* ReSeTe, ultrathin sheet: PET-MAD-S 1.6 (machine-learned potential) formation energy per atom 0.08 eV/atom
* RbNiSbO4 (R-3): r2SCAN maximum site-projected spin moment 1.680 μ_B
* Sc5InN6 (Cmmm), +1.5% equibiaxial strain in (100), other strain components zero: PBE mean nearest-neighbour distance 2.256 angstrom, shortest In–X distance (X in the first shell) 2.276 angstrom, largest In–ligand distance in the first coordination shell 2.397 angstrom
* Li6NBr3 (I4/m), started as Cm: GW (G0W0@PBE) calculated min. direct gap 3.845 eV
* Ag2CuSn (Pmn2_1): r2SCAN electronic density of states near the Fermi level (within about 0.2 eV) 0.260 states/eV per atom
* delta′-dititanium nitride, (001) plane strained biaxially by +0.75%: AM05 V/N 12.5 A^3/atom; vs experiment: unstrained Ti2N (I41/amd): volume = 12.58 Å³/atom (diffraction)
* WMoO6, sheet, +1.6% biaxial strain in its plane: LDA directionally averaged hole effective mass (harmonic mean) 1.205 m0
* HgCd2SeTe2 (I-4m2): WC isotropic shear modulus μ (Hill approximation) 13.06 GPa, E_VRH 36.07 GPa, elastic modulus C11 72.68 GPa, elastic modulus C12 32.59 GPa, elastic modulus C13 46.05 GPa, elastic modulus C33 60.54 GPa
* MgZnO2 (P3m1), ordered, space group P3m1, 25% unlike pairs: PBE V/N 12.3 A^3/atom
* InAl4GaN6 (P3m1), (10-10) plane strained biaxially by +3%: LDA CBM effective mass 0.29 m0
* HfTaMoC3 (P-3m1), ordered, space group P-3m1, 33% unlike pairs: MACE-MPA-0 (machine-learned potential) isotropic shear modulus μ (Hill approximation) 192.4 GPa, E_VRH 483.4 GPa, maximum zone-centre vibrational frequency of the computational cell 677.1 cm^-1, E − E(P3m1 ordering) 4.751 meV/atom, Poisson's ratio (Voigt–Reuss–Hill average) 0.256, vL (polycrystal) 6.982 km s⁻¹
* Al3P2As (P3m1): HSE06@PBE calculated energy band gap 2.03 eV